Calculations on Cd$_2$Mg$_2$STe$_3$ in P3m1, no. 156 with PBEsol yield a bulk elastic modulus of 41 GPa. With rVV10, we obtain for RhScBr$_6$ in C2, no. 5 a lowest ω$_{opt}$(Γ) (< 0 if imaginary) of 61.55 cm⁻¹. With r2SCAN, we obtain for LaCuPdIn in R3m, no. 160 (in the unit cell of LaPtPdIn) a resistivity ρ at 300 K of 45.9 micro-ohm cm. With PBEsol, we obtain for Mg3Pt2PdGa3 in P-62m an E$_f$ of -0.66 eV per atom. Calculations on Sr3Lu2Ag2O5Se2 in I4/mmm with PBEsol yield a cell volume per atom of 17.8 Å^3/atom. Calculations on AgNiIn$_3$ in P3m1, no. 156 with TM yield an E$_f$ of -0.09 eV per atom. Calculations on Ta$_3$In in Cmmm, no. 65 with PBEsol (remark: without LO-TO splitting) yield a highest Γ-point phonon frequency of 176 cm⁻¹. With HISS, we obtain for MgAlGaSnAs$_4$ in I-4, no. 82 (under 1 GPa pressure) a calculated band-gap energy of 2.08 eV. Calculations on Li2HgPbTe4 in I-42m with PET-MAD-S 1.6 (machine-learned potential) yield a bulk elastic modulus of 26 GPa. With PBEsol, we obtain for CuBi$_2$CrO$_6$ in C2/m, no. 12 (remark: doubtful; without LO-TO splitting) a highest Γ-point phonon frequency of 611 cm⁻¹. Calculations on BiSb$_3$P$_4$Se$_4$ in P1, no. 1 with r²SCAN+D4 (remark: doubtful: it includes the strain energy of another functional's geometry) yield an E$_f$ of -0.02 eV per atom. With MACE-MPA-0 (machine-learned potential), we obtain for PtAu$_3$ in P4/mmm, no. 123 an E$_f$ of 0.03 eV per atom. With r²SCAN+D4, we obtain for sodium gallium hydride (NaGaH$_4$) in F-43m, no. 216 an ε$_s$ of 18.6. With PBEsol, we obtain for NiGaSn in F-43m a C$_{44}$ of 42.88 GPa, a VRH Poisson's ratio of 0.319, a polycrystalline P-wave velocity of 4.481 km/s, an aggregate shear-wave velocity V$_S$ of 2.313 km/s and a Debye temperature Θ$_D$ from the average sound velocity of 299.4 K. Calculations on La2STeH2 in P-3m1 with HSE06 yield a calculated band-gap energy of 2.50 eV. Calculations on MgPb$_4$Te$_3$SSe in Cm, no. 8 with PBEsol yield a cell volume per atom of 29.2 Å^3/atom. With PET-OMat-S (machine-learned potential), we obtain for Sn$_4$Ge$_2$Si$_3$C$_3$ in Cm, no. 8 a cell volume per atom of 20.1 Å^3/atom. Calculations on GaMoO4F in P4/nmm with HSE12s yield a lowest ω$_{opt}$(Γ) (< 0 if imaginary) of -43.81 cm⁻¹. With r2SCAN, we obtain for Na$_2$Li$_4$AsSb in Pmm2, no. 25 a conduction-band effective mass of 0.37 m_0. Calculations on Na2CuAg3Cl6 in C2 with LDA yield a calculated band-gap energy of 0.95 eV. With TM, we obtain for bismuth oxytelluride (Bi$_2$O$_2$Te) in I4/mmm, no. 139 (+1% uniaxial strain parallel to [001]) an average DOS within approximately ±0.2 eV of the Fermi level of 0.045 states/eV per atom, a strain energy of 0.385 meV/atom and a uniaxial stress (tension positive) of 0.800 GPa. Calculations on zinc blende mercury telluride with PBEsol yield a cell volume per atom of 34.5 Å^3/atom. In the lab, HgTe (F-43m) shows a volume of 34.01 Å³/atom (diffraction). With SCAN+rVV10, we obtain for Sc3Zr in P4/mmm an E$_f$ of 0.03 eV per atom. Calculations on K$_2$NaRhI$_4$Br$_2$ in C2/m, no. 12 with MACE-MPA-0+D3(BJ) (machine-learned potential) yield an E$_f$ of -1.28 eV per atom. With LDA (VWN), we obtain for Si$_3$Ge$_2$Sn in I-4m2, no. 119 (+1.2% uniaxial strain parallel to [001]) a calculated band-gap energy of 0.17 eV. With SevenNet-0 (machine-learned potential), we obtain for Ni$_2$AuAl in P4/mmm, no. 123 a bulk elastic modulus of 158 GPa. Calculations on InAl3P2Sb2 in R3m (+1.5% biaxial strain in the (0001) plane, other dimensions held) with r2SCAN yield a lowest ω$_{opt}$(Γ) (< 0 if imaginary) of 46.27 cm⁻¹. Calculations on LuZnGa$_5$ in P4/mmm, no. 123 with HSE06 yield a calculated band-gap energy of 0.00 eV. Calculations on CdZn4Te5 in P3m1 (-1% biaxial strain in the (0001) plane) with PET-OMat-S (machine-learned potential) yield a strain energy of 1.657 meV/atom and a mean biaxial stress (tension positive) of -0.868 GPa. With EAM (force field), we obtain for CoCu$_2$ in P-62m, no. 189 a G$_{Hill}$ of 37.66 GPa, a Hill-averaged Young's modulus of 103.0 GPa, a C$_{11}$ of 197.7 GPa, a C$_{12}$ of 98.61 GPa, a C$_{13}$ of 77.47 GPa and a C$_{33}$ of 260.7 GPa. Calculations on MgTeO$_4$ in I-4, no. 82 with AM05 (remark: doubtful) yield an orientationally averaged effective hole mass (harmonic average) of 7.629 m_0. With r2SCAN, we obtain for SrCu$_3$Ag$_2$ in P6/mmm, no. 191 (remark: doubtful) an average DOS within approximately ±0.2 eV of the Fermi level of 0.418 states/eV per atom.